Computed values

Task: estimate the DFT-r2SCAN result for cubic RuMoTaTi (No. 216).
Answer: volume 15.6 Å³ per atom

Task: estimate the r2SCAN+rVV10 result for monoclinic tantalum(V) fluoride (TaF5) (No. 15).
Answer: volume 13.4 Å³ per atom
In experiments on TaF5 (C2/m), the volume is 14.23 Å³/atom (diffraction).

Q: What does DFT-r2SCAN give for tetragonal Co2CeP2 (No. 139)?
A: The volume is 14.3 Å³ per atom.

Q: What does r2SCAN+U give for triclinic Ba2MnAs2O8 (No. 2)?
A: The volume is 16.0 Å³ per atom.

Q: What does r2SCAN+rVV10 give for monoclinic HgNaRbCl4 (No. 11)?
A: The volume is 28.7 Å³ per atom.

Task: estimate the DFT-r2SCAN result for monoclinic Au2Sr2Ba (No. 11).
Answer: volume 36.2 Å³ per atom

Task: estimate the DFT-r2SCAN result for tetragonal RhNiSc6 (No. 139).
Answer: volume 20.7 Å³ per atom

Q: What does r2SCAN+U give for monoclinic Sr2MnB2O6 (No. 12)?
A: The volume is 11.8 Å³ per atom.

Task: estimate the r2SCAN+U result for monoclinic Np2TlCl7 (No. 12).
Answer: volume 33.3 Å³ per atom

Task: estimate the r2SCAN+rVV10 result for orthorhombic Sn2SrO3 (No. 54).
Answer: volume 22.4 Å³ per atom

Q: What does DFT-r2SCAN give for tetragonal AlMg3 (No. 139)?
A: The volume is 20.7 Å³ per atom.

Q: What does r2SCAN+U give for triclinic FeTlP3O9 (No. 1)?
A: The volume is 16.0 Å³ per atom.

Q: What does DFT-r2SCAN give for orthorhombic Ga2CoSc5 (No. 55)?
A: The volume is 19.5 Å³ per atom.

Task: estimate the DFT-r2SCAN result for Ba2YPuO6 (C2/m).
Answer: volume 16.3 Å³ per atom

Q: What does r2SCAN+rVV10 give for monoclinic HgAgRb2Cl6 (No. 14)?
A: The volume is 28.0 Å³ per atom.

Q: What does DFT-r2SCAN give for orthorhombic Cu5PtY6 (No. 65)?
A: The volume is 20.8 Å³ per atom.

Q: What does DFT-r2SCAN give for rhombohedral Ni8Ca3Sr (No. 160)?
A: The volume is 15.4 Å³ per atom.

Q: What does DFT-r2SCAN give for Zr5Fe4Co (P4/mmm)?
A: The volume is 16.2 Å³ per atom.

Q: What does DFT-r2SCAN give for Na4Ce3BiS8 (R-3m)?
A: The volume is 24.7 Å³ per atom.

Task: estimate the DFT-r2SCAN result for Fe2Ge (Pnma).
Answer: volume 12.7 Å³ per atom

Task: estimate the r2SCAN+rVV10 result for tetragonal AuNa5Cl4 (No. 139).
Answer: volume 22.5 Å³ per atom

Q: What does DFT-r2SCAN give for orthorhombic RuAg2O4 (No. 62)?
A: The volume is 13.0 Å³ per atom.

Task: estimate the r2SCAN+rVV10 result for monoclinic IrH2Cl6 (No. 15).
Answer: volume 21.4 Å³ per atom

Task: estimate the r2SCAN+rVV10 result for triclinic C10H17N7O2 (No. 2).
Answer: volume 8.7 Å³ per atom

Task: estimate the r2SCAN+rVV10 result for RbPuBr5 (C2/c).
Answer: volume 35.2 Å³ per atom

Q: What does DFT-r2SCAN give for tetragonal disilver telluride (Ag2Te) (No. 129)?
A: The volume is 22.6 Å³ per atom.
As measured, Ag2Te (P21/c) has a volume of 22.56 Å³/atom (297 K, diffraction).

Q: What does DFT-r2SCAN give for tetragonal FeWV (No. 129)?
A: The volume is 13.8 Å³ per atom.

Task: estimate the DFT-r2SCAN result for tetragonal Al2ZnW (No. 139).
Answer: volume 14.6 Å³ per atom

Q: What does DFT-r2SCAN give for tetragonal Ni4SrSi6 (No. 121)?
A: The volume is 14.5 Å³ per atom.

Task: estimate the DFT-r2SCAN result for monoclinic Ni8SiB2 (No. 12).
Answer: volume 9.7 Å³ per atom

Task: estimate the DFT-r2SCAN result for monoclinic PaYSr2N4 (No. 10).
Answer: volume 16.6 Å³ per atom

Task: estimate the DFT-r2SCAN result for monoclinic HfEuF7 (No. 4).
Answer: volume 16.0 Å³ per atom